Formula  Space group  System  Theory  Remark  Result  experimental value
Mg6NPAs2  Fm-3m, no. 225  -  DD-r²SCANH  -  calculated E_g (direct) 1.772 eV  -
Pb2GaNbO6  P4/mmm  -  HSE06  -  calculated E_gap 2.20 eV  -
RuGe2Al6  P-62m, no. 189  -  PET-OMat-S (machine-learned potential)  -  cell volume per atom 16.7 Å³/atom  -
Ca3SiO5  P-43m, no. 215  -  LDA  -  CBM effective mass 0.44 m_e  -
TaSi3Ge4  R3m, no. 160  -  PET-OMAD-S (machine-learned potential)  -  ΔE_f 0.31 eV/atom  -
SnPbSi  P3m1, no. 156  -  r²SCAN  -  mass per unit volume 6.189 g/cm^3; avg. NN distance r_NN 2.630 Å; a-axis lattice constant 4.451 Å; lattice parameter c 11.07 Å; avg. NN distance at the Pb site (4 neighbors) 2.813 Å  -
Y2Pt3PdZn2  P3m1, no. 156  -  HSE06  -  electronic DOS in a window of about ±0.2 eV centered on the Fermi energy 0.303 states/eV per atom  -
In3Al3GaSbAs6  Cm, no. 8  -  r²SCAN  -  mass per unit volume 4.885 g/cm^3; avg. NN distance r_NN 2.513 Å; a-axis lattice constant 18.27 Å; unit-cell parameter b 4.184 Å; lattice parameter c 10.22 Å; lattice parameter β (conventional cell) 111.9 degrees  -
Fe3PbGe2  P-6m2, no. 187  -  LDA  doubtful: it includes the strain energy of another functional's geometry  ΔE_f 0.18 eV/atom  -
Lu4N2Te2Se  C2/m, no. 12  -  r²SCAN+D3(BJ)  -  ΔE_f -1.87 eV/atom  -
NiSn2Pb2  Immm  -  PBEsol  doubtful: the cell and its end members may not have kept one structure  ΔH_mix relative to NiSn4 (I4/mmm) and NiPb4 (I4/mmm) -0.076 meV/atom  -
PtTiCuAl3  Pmm2, no. 25  -  r²SCAN+SOC  -  ΔE_f -0.52 eV/atom  -
Ag2TlBiCl6  R3, no. 146  +3% biaxial strain parallel to (0001), zero out-of-plane strain  r²SCAN  -  softest optical mode frequency at q = 0 (negative if unstable) 30.46 cm-1; mean clamped-ion dielectric constant 3.774; polarization-averaged long-wavelength refractive index 1.943; double refraction (n_e − n_o) -0.055  -
Rb2ThAu2S4  C2/m, no. 12  -  r²SCAN  without LO-TO splitting  top zone-centre optical mode 284 cm-1  -
Ca6SeS5  P-62m, no. 189  -  PBEsol  -  ε_s 12.3  -
Mg6Zr2NbPb3  C2/m, no. 12  -  PBEsol  -  incompressibility 72 GPa  -
SeOF2  P1, no. 1  -  PET-OMat-S+D3(BJ) (machine-learned potential)  -  softest optical mode frequency at q = 0 (negative if unstable) 93.68 cm-1  -
RuBiSe  P21/c  -  r²SCAN  -  ΔE_f -0.30 eV/atom  -
Ti2Pd2Cu2InAl  P-4m2, no. 115  -  BEEF-vdW  -  calculated E_gap 0.00 eV  -
SrCaRh4Sn4  Cmmm, no. 65  -1.5% [001] uniaxial strain  PBEsol  without LO-TO splitting  top zone-centre optical mode 238 cm-1  -
TePBr  P3m1, no. 156  -  rev-vdW-DF2  -  orientationally averaged effective hole mass (harmonic average) 0.561 m_e; G_H 20.11 GPa; modulus of elasticity (Hill average) 49.89 GPa; second-order elastic constant C11 84.46 GPa; second-order elastic constant C12 20.28 GPa  -
Ta2ZrSi3C6  P3m1  -  PBEsol  -  ΔE_f 0.03 eV/atom  -
SrMg2Sb2  I4/mmm, no. 139  constrained to the SrMg2Bi2 lattice  SCAN  -  median optical excitation energy 3.269 eV  -
TeO2  C2  at 6 GPa  BEEF-vdW  -  cell volume per atom 14.2 Å³/atom  TeO2 (P41212) at ambient pressure: volume 14.66 Å³/atom (diffraction)
YTaSb  P4/nmm, no. 129  -  optB88-vdW  -  ΔE_f -0.55 eV/atom  -
SnS2  Fd-3m, no. 227  -  CHGNet 0.3.0 (machine-learned potential)  -  cell volume per atom 24.8 Å³/atom  -
Hf2V3Mn  R-3m, no. 166  -  HISS  -  calculated E_gap 0.00 eV  -
Y2AlSi3  Imm2, no. 44  -  MS2  -  electronic DOS in a window of about ±0.2 eV centered on the Fermi energy 0.371 states/eV per atom  -
Al4BP4Sb  R3m, no. 160  at 3 GPa  HSE06  -  electronic DOS in a window of about ±0.2 eV centered on the Fermi energy 0.055 states/eV per atom  -
Na3MnH6  R-3, no. 148  -3.6% biaxial strain parallel to (11-20), zero out-of-plane strain  r²SCAN  -  maximum local spin moment 1.651 μB; energy difference ΔE with respect to the unstrained lattice 8.100 meV/atom; average of the two in-plane principal stresses (tension taken as positive) -3.556 GPa  -
B2CTe  I-42d, no. 122  -  PET-OMat-S (machine-learned potential)  -  softest optical mode frequency at q = 0 (negative if unstable) 175.4 cm-1  -
ZnNi5V4O16  C2/m, no. 12  -  r²SCAN  -  orientationally averaged effective hole mass (harmonic average) 1.778 m_e; maximum zone-centre phonon frequency ω_max of the modelled cell 879.5 cm-1; maximum local spin moment 1.643 μB; ΔH_mix relative to Zn3V2O8 (Cmce) and Ni3V2O8 (Cmce) 1.023 meV/atom  -